## GeSe (No. 139), at 2 GPa
DFT (LDA) results
mean atomic volume: 21.6 Å3/atom
measured: GeSe (Pnma) at ambient pressure: volume 22.91 Å³/atom (diffraction)

## InGaTe2 (No. 156)
HSE06+D3(BJ) results
mean atomic volume: 31.1 Å3/atom

## MgCd4SeS4 (I-4)
PBEsol+D3(BJ) results
mean atomic volume: 24.6 Å3/atom

## In2GaTe2Se (No. 164), +3% biaxial strain in the (11-20) plane
optPBE-vdW results
mean atomic volume: 29.4 Å3/atom

## Mg2TaN3 (C2/m)
DFT (r2SCAN) results
mean atomic volume: 10.4 Å3/atom

## TaNb2Te6H3 (Cm)
DFT (LDA) results
mean atomic volume: 19.0 Å3/atom

## NiAgCu3 (R3m)
MACE-MPA-0 (machine-learned potential) results
mean atomic volume: 13.1 Å3/atom

## Ta3Pd (No. 65)
DFT-PBEsol results
mean atomic volume: 16.8 Å3/atom